formula  measured  functional  V/N [Å³/atom]
wolframite-type indium vanadate  InVO4 (Cmcm): volume = 13.53 Å³/atom (diffraction)  DFT-PBEsol  10.9